Calculated properties

When MnP-type PdGe (Pnma) is calculated with PET-OMAD-S (machine-learned potential), the atomic volume is 15.8 Å^3/atom. In the lab, PdGe (Pnma) shows a volume of 15.75 Å³/atom (diffraction). When InBr (Cmcm) (-1.5% biaxial strain in the (010) plane) is calculated with PET-OMAD-S+D3(BJ) (machine-learned potential), the atomic volume is 28.1 Å^3/atom. In the lab, unstrained InBr (Cmcm) shows a volume of 32.67 Å³/atom (diffraction). We ran DFT (PBEsol) on MnScSi (Pnma) and found that its atomic volume is 15.0 Å^3/atom. We ran SevenNet-l3i5 (machine-learned potential) on double perovskite GdBa2SbO6 and found that its atomic volume is 15.8 Å^3/atom.